r2SCAN+rVV10 run on cubic Sc2RuRh intermetallic (space group Fm-3m, cubic), (110)-oriented surface finished: surface energy = 2.31 J/m2
r2SCAN run on tetragonal niobium boride (Nb2B) (space group I4/mcm, tetragonal), (310)-oriented surface finished: E_vac − E_F = 3.90 eV
r2SCAN run on Li2In3SbO8 (space group P4332) finished: magnetic moment = 0.00 Bohr magnetons per atom
a fit to the RPA's screening (on r2SCAN's bands) run on tetragonal copper cadmium gallium telluride (CuCd2GaTe4) (space group I-42m, tetragonal) finished: range-separation parameter = 1.17 Å⁻¹
a learned potential (on structures that it relaxed and DFT didn't) run on geikielite (MgTiO3), ion: O, by: vacancy, directions: 1 finished: MLIP migration energy for vacancy-mediated O diffusion along the most favorable pathway = 0.84 eV
r2SCAN run on ScRh2Sb (space group Fm-3m), (211) surface finished: surface energy = 1.17 J/m2
r2SCANh run on monoclinic hafnium zirconium nitride (Hf5ZrN5) (space group C2/m, monoclinic) finished: atomic volume = 12.7 Å^3/atom
LDA run on monoclinic Zr6P2O (space group C2/m, monoclinic), interstitial carbon atom (C_i) finished: binding energy of an extra carbon atom to the host lattice = 2.16 eV, excess volume of the cell with one added C atom over the pristine cell = 4.2 Å3, change in total magnetization of the cell upon insertion of one C atom = 0.00 μ_B
r2SCAN run on monoclinic sodium lanthanum tantalum oxide (NaLa2TaO6) (space group P21/c, monoclinic) finished: atomic volume = 13.9 Å^3/atom
r2SCAN run on hexagonal titanium antimonide (Ti5Sb3) (space group P63/mcm, hexagonal), (11-20)-oriented surface (remark: perhaps lowered by a distortion) finished: surface energy = 1.15 J/m2
a learned potential, in random cells that it relaxed and DFT didn't run on monoclinic Li5GaGe2O8 (space group Pc, monoclinic), pair: Ga Li finished: ordering energy from a machine-learning potential, with cells relaxed by the potential rather than by DFT = 33 meV/atom
r2SCAN run on Fe5Co6Al (space group Immm), (100) surface finished: E_vac − E_F = 4.87 eV
r2SCAN+rVV10 run on monoclinic mercury indium telluride (HgIn4Te3) (space group P2/c, monoclinic), (111)-oriented surface finished: E_vac − E_F = 4.30 eV
r2SCAN run on half-Heusler ZrNiSn (space group F-43m) finished: calculated smallest direct gap = 1.16 eV [experiment: smallest direct gap = 1.0 eV (half-Heusler, single crystal, optical reflectivity with Kramers-Kronig analysis)]
r2SCAN run on D019 Ni3In finished: density ρ = 9.52 g cm⁻³, energy above the convex hull of competing phases = 51 meV/atom, electronic density of states at the Fermi level N(E_F) = 0.65 per eV per atom
the study of doping limits (r2SCAN+rVV10, against HSE06's band edges) run on tetragonal magnesium zirconium nitride (MgZrN2) (space group I41/amd, tetragonal) finished: n-type Fermi-level pinning position below the conduction band edge = -0.57 eV, p-type dopability limit above the valence band edge = 1.18 eV, max(n-type doping limit below CBM, p-type doping limit above VBM) = 1.18 eV